## Cd2PbS2Te (P3m1)
PBEsol results
electron effective mass m*: 0.25 m_e

## TaWGe (P4/nmm, #129), on the lattice of TaVGe
HSE06 results
calculated band gap: 0.00 eV

## Cs₂SnCl₄Br₂ (I4/mmm, #139)
PBEsol+D3(BJ)-ATM results
ΔH_f: -1.68 eV/atom

## Be₅Pt (F-43m, #216)
r2SCAN results
cell length a: 5.963 Å
ρ_calc: 7.522 g/cm^3
average nearest-neighbour interatomic distance: 2.224 Å
shortest bond length from Be to its first coordination sphere: 2.100 Å
maximum first-shell bond length around beryllium: 2.582 Å
measured: a = 5.971 Å (single crystal, single-crystal X-ray diffraction)

## ZnLa₂ (P4/mmm, #123)
PBEsol results
density of states within about 0.2 eV of the Fermi energy: 1.194 states/eV per atom
isotropic shear modulus μ (Hill approximation): 23.46 GPa
Young's modulus E in the Hill approximation: 58.21 GPa
C11: 64.05 GPa
C12: 21.37 GPa
C13: 29.51 GPa

## ordered Mg₀.₅Zn₀.₅S (P3m1, #156), +1% uniaxial strain along [1-100]
r2SCAN results
average strain perpendicular to the loading direction: -0.313 %

## KNaBaSn (F-43m, #216)
PBEsol results
V/N: 34.4 Å^3/atom

## Sr₂AgSi (Amm2, #38)
MACE-MPA-0 (machine-learned potential) results
remark: doubtful: it relaxed to a cell whose proportions differ from the given one's by over 8%
lowest zone-centre optic mode frequency (negative when imaginary): 72.70 1/cm